Simulation summary

r²SCAN+SOC gives the (100) surface of AgCu9 (space group Cmmm) (3.6 Å film) a WF of 4.64 eV.
PBEsol predicts that a Ni_Co center in tetragonal Y2CoAg (space group No. 123) (1/8 substitution) has an energy of substitution of -0.41 eV.
r²SCAN+SOC gives a Ta_Ti center in tetragonal TiNi2ZnAl4 (space group No. 139) (1/4 substitution) a DOS within ~0.4 eV of E_F of 0.368 states/eV per atom.
SevenNet-l3i5 (machine-learned potential) gives monoclinic FeCoPt2 (space group No. 8) an incompressibility of 267 GPa.
LDA gives a S_Cl center (3-fold site) in orthorhombic K4W2OCl10 (space group No. 69) (1/20 substitution) a DOS within ~0.4 eV of E_F of 0.546 states/eV per atom.
rVV10 predicts that Sb substituting for Mo (site 1 of 2) in Mo2V2S3Te5 (space group P3m1) (1 in 6) has a unit-cell parameter a of 3.533 angstrom, a unit-cell edge length c of 26.50 angstrom, an average distance from the impurity site to the 6 nearest atoms of 2.871 angstrom and a ΔV/V (per-atom volumes) of 3.333 %.
LDA predicts that a nanosheet of trigonal Mn2NiO8 (space group No. 147) (2L) has a CBM depth below vacuum of 7.44 eV.
r²SCAN gives Ag substituting for Ni (site 1 of 2) in Hf2ZrNi2Si3 (space group C2/m) (1 in 12) an energy of substitution of 1.97 eV.
PBEsol predicts that tetragonal AlFeNi2C (space group No. 123) has a transverse elastic wave velocity in the polycrystal of 3.755 km/s and a Debye temperature (elastic) of 575.0 K.
PBEsol predicts that a (001)-oriented orthorhombic CaLaSi2 surface (space group No. 63) (slab thickness = 6.6 Å) has a WF of 3.69 eV.
r²SCAN predicts that a neutral In vacancy (site 8 of 8) in a sheet of In4Se3S (32-atom cell) (remark: doubtful) has a WF of 5.93 eV.
HSE06 predicts that a (100)-oriented tetragonal BaRuIrGe2 surface (space group No. 119) (slab thickness = 17.1 Å) has a theoretical electronic band gap of 0.00 eV.
HSEsol gives a Hg_Ga center in tetragonal Ca3Pt4Ga4 (space group No. 121) (1/12 substitution) a DOS within ~0.4 eV of E_F of 0.293 states/eV per atom.
HSE06 predicts that the (110) surface of TiAuCuIn (space group F-43m) (6.8 Å film) has a WF of 4.52 eV.
r²SCAN+SOC gives an Ag_Sn^{0} center (5-fold site) in tetragonal Ba2Ag4Sn3Bi (space group No. 115) (30-site supercell, all Δμ = 0 relative to the elemental phases) (remark: doubtful: it includes the strain energy of another functional's geometry) a formation energy of 0.84 eV.
BEEF-vdW predicts that Ta substituting for W in WMoPd4 (space group P4/mmm) (1 in 9) (remark: doubtful: it includes the strain energy of another functional's geometry) has an energy of substitution of -1.01 eV.
HSE06 predicts that an As_Ge center in tetragonal PdNiGe (space group No. 129) (1/8 substitution) has a DOS within ~0.4 eV of E_F of 0.227 states/eV per atom.
r²SCAN+D3(BJ) predicts that rhombohedral tantalum(IV) selenide (space group No. 166) has a volume of 22.4 Å^3/atom. As measured, TaSe2 (P63/mmc) has a volume of 21.75 Å³/atom (diffraction).
PBEsol predicts that a Li_Cu center in rhombohedral Nb3Mo3CoCu (space group No. 146) (1/4 substitution) has a DOS within ~0.4 eV of E_F of 1.092 states/eV per atom, a spin polarization near E_F of 3.81 %, a total magnetic moment per cell of 4.48 μ_B and a maximum atom-resolved spin moment of 0.756 μ_B.
r²SCAN gives O substituting for N (site 3 of 8) in Hf3Zr4TaN8 (space group P3m1) (12.5% O) a DOS within ~0.4 eV of E_F of 0.298 states/eV per atom.
TM gives a (100)-cut slab of TiGeO4 (ca. 9 Å thick, in the ordered crystal's own setting) a CBM depth below vacuum of 4.34 eV.
PBEsol predicts that CrMn2Si (space group P4/mmm) has an incompressibility of 281 GPa.
GAM gives a (10-10)-oriented hexagonal MgCdZnSe3 surface (space group No. 186) (slab thickness = 7.2 Å) an E_vac − E_VBM of 5.65 eV.
HSE06 predicts that Mg2Cd2S2TeSe (space group P4/mmm) has a theoretical electronic band gap of 0.00 eV.
rev-vdW-DF2 gives a Va_S^{0} center (site 2 of 2) in monoclinic Y4SiSeS2 (space group No. 10) (32 atoms/cell) a DOS within ~0.4 eV of E_F of 0.351 states/eV per atom.
PBEsol predicts that a Va_Ag^{0} center in rhombohedral Ca2Pd3Ag (space group No. 166) (24-site supercell, all Δμ = 0 relative to the elemental phases) has a formation energy of 1.50 eV.
HSE06 gives orthorhombic Ti2MoGe2Si4 (space group No. 21) a DOS within ~0.4 eV of E_F of 0.241 states/eV per atom.
r²SCAN predicts that N substituting for Te in Cu2AlTeSe2 (space group Cm) (1 in 6) has a DOS within ~0.4 eV of E_F of 0.571 states/eV per atom.
HISS predicts that MnFeCo4Ni4 (space group Pmm2) (remark: doubtful: the cell isn't fully relaxed) has a theoretical electronic band gap of 0.00 eV.
WC predicts that a (110)-oriented tetragonal Nb4N5 surface (space group No. 87) (slab thickness = 19.3 Å) has a WF of 3.33 eV.
TM gives cubic Cu3NiSe4 (space group No. 215) a volume of 18.9 Å^3/atom.
LDA gives a Va_Al^{0} center (site 3 of 4) in rhombohedral In4Al4PAs7 (space group No. 160) (48-site supercell, all Δμ = 0 relative to the elemental phases) (remark: doubtful: it includes the strain energy of another functional's geometry) a formation energy of 3.46 eV.